Calculated properties

SCAN run on (100)-oriented BiBaO2Br surface in I4mm, film 6.1 angstroms in thickness finished: electron affinity (EA) = 3.10 eV
r2SCAN+rVV10 run on (11-20)-oriented BiCsF6 surface in R-3, film 12.4 angstroms in thickness finished: electron affinity (EA) = 6.70 eV
DFT (PBEsol) run on (111)-oriented diamond cubic Si surface in Fd-3m, H-capped slab of thickness 6.3 Å finished: electron affinity (EA) = 3.57 eV
r2SCAN+D4 run on rock-salt LaSb in Fm-3m, (001) surface, 6.5 Å film finished: electron affinity (EA) = 3.71 eV
hybrid DFT (HSE06) run on (100)-oriented GaAl2As3 surface in I-4m2, film 6.0 angstroms in thickness finished: electron affinity (EA) = 4.83 eV
r2SCAN+D3(BJ) run on monoclinic NaOH in P21/m, (010) surface, 5.1 Å film finished: electron affinity (EA) = 1.35 eV
HSE06@PBE run on (001)-oriented scheelite WSrO4 surface in I41/a, film 8.9 angstroms in thickness finished: electron affinity (EA) = 2.12 eV
RPBE run on (11-20)-oriented 4H-ZnS surface, film 3.8 angstroms in thickness finished: electron affinity (EA) = 2.63 eV [expt.: ZnS (phase not stated): electron affinity 3.9 eV (300 K)]
HSE03 run on CrSBr in Pmmn, sheet, 2 layers finished: electron affinity (EA) = 5.19 eV
DFT (r2SCAN) run on (0001)-oriented hexagonal La2O3 surface in P-3m1, film 12.1 angstroms in thickness finished: electron affinity (EA) = 1.23 eV [expt.: La2O3 (P-3m1): electron affinity 1.9 eV]
RPBE run on (110)-oriented ordered GaP0.5Sb0.5 surface in Pmn21, film 10.7 angstroms in thickness finished: electron affinity (EA) = 3.80 eV
rev-vdW-DF2 run on In4Te2SeS in Cm, sheet, 1 layer (remark: doubtful) finished: electron affinity (EA) = 4.49 eV
r2SCAN+D3(BJ) run on GaTe in R3m, 2D form, 4L (remark: doubtful) finished: electron affinity (EA) = 4.16 eV
r2SCAN+D3(BJ) run on 3R-MoSe2, 2D form, 2L (remark: doubtful) finished: electron affinity (EA) = 3.98 eV
rev-vdW-DF2 run on GeC in P-6m2, 2D form, 2L (remark: doubtful) finished: electron affinity (EA) = 3.13 eV
vdW-DF2 run on (110)-oriented chalcopyrite GaCuSe2 surface, film 7.9 angstroms in thickness finished: electron affinity (EA) = 4.10 eV [expt.: GaCuSe2 (I-42d): electron affinity 4 eV]
DFT (PBEsol) run on (11-20)-oriented In2NSb surface in R3m, film 3.9 angstroms in thickness finished: electron affinity (EA) = 4.00 eV
PBE0@PBE run on (11-20)-oriented ZnSiN2 surface in R3m, film 6.2 angstroms in thickness finished: electron affinity (EA) = 3.59 eV
r2SCAN+rVV10 run on Sb2Se3 in Pnma, sheet, 1 layer finished: electron affinity (EA) = 4.32 eV [expt.: Sb2Se3 (Pnma): electron affinity 4.15 eV]
HSE06@PBE run on (11-20)-oriented wurtzite CdS surface in P63mc, film 4.1 angstroms in thickness finished: electron affinity (EA) = 3.57 eV [expt.: CdS (P63mc): electron affinity 4.8 eV (single crystal, photoemission)]
DFT (PBE) run on (010)-oriented ZnHgCdTe3 surface in Imm2, film 9.0 angstroms in thickness finished: electron affinity (EA) = 3.85 eV
revPBE run on (11-20)-oriented Cd2MgPAs surface in P3m1, film 8.4 angstroms in thickness finished: electron affinity (EA) = 4.13 eV
HSE06@PBE run on (11-20)-oriented InNaS2 surface in R-3m, film 3.8 angstroms in thickness finished: electron affinity (EA) = 2.96 eV
DFT (PBE) run on (10-10)-oriented HgS surface in P63mc, film 7.4 angstroms in thickness finished: electron affinity (EA) = 5.09 eV
DFT-LDA run on LiGaSe2 in R3m, (11-20) surface, 4.1 Å film finished: electron affinity (EA) = 4.03 eV
DFT (PBEsol) run on (010)-oriented ordered Ga0.5Al0.5N surface in Pmc21, film 16.3 angstroms in thickness finished: electron affinity (EA) = 3.54 eV
DFT (PBE) run on (001)-oriented pyrite-type SnO2 surface, film 10.2 angstroms in thickness finished: electron affinity (EA) = 6.96 eV [expt.: SnO2 (P42/mnm): electron affinity 4.8 eV]
DFT-LDA run on ordered In0.5Ga0.5Se in P63mc, 2D form, layer number N = 1 (remark: doubtful) finished: electron affinity (EA) = 4.83 eV
LAK run on GaN, (110) film, about 8 Å thick finished: electron affinity (EA) = 4.13 eV
rVV10 run on (010)-oriented InScYN3 surface in Imm2, film 9.5 angstroms in thickness finished: electron affinity (EA) = 2.86 eV
DFT (PBEsol) run on (100)-oriented α-cristobalite SiO2 surface in P41212, film 5.0 angstroms in thickness finished: electron affinity (EA) = 2.87 eV [expt.: SiO2 (phase not stated): electron affinity 0.9 eV]
PBE+D3(BJ) run on InAs, (110) film, about 9 Å thick, with Sb for the outermost As finished: electron affinity (EA) = 3.78 eV